| compound | space group | functional | net magnetization [μB/atom] | expt. |
|---|---|---|---|---|
| Al2SiCN2 | R3m | DFT (r2SCAN) | 0.0 | - |
| MoAlF₆ | C2/m | r²SCAN+U | 0.0 | - |
| NiCo₇ | Im-3m | DFT (r2SCAN) | 1.8 | - |
| RuCoFeGe | F-43m | DFT (r2SCAN) | 1.2 | saturation moment per atom 1.25 μB (5 K, isothermal magnetisation) |
| Nb₂Hf₃N₆ | P4/mmm | DFT (r2SCAN) | 0.0 | - |
| Mn₂CuS₄ | Fd-3m | DFT (r2SCAN) | 1.0 | - |
| Ge₂MoO₆ | P4₂/mnm | r²SCAN+U | 0.0 | - |
| Ti₂FeNaO₆ | Amm2 | DFT (r2SCAN) | 0.0 | - |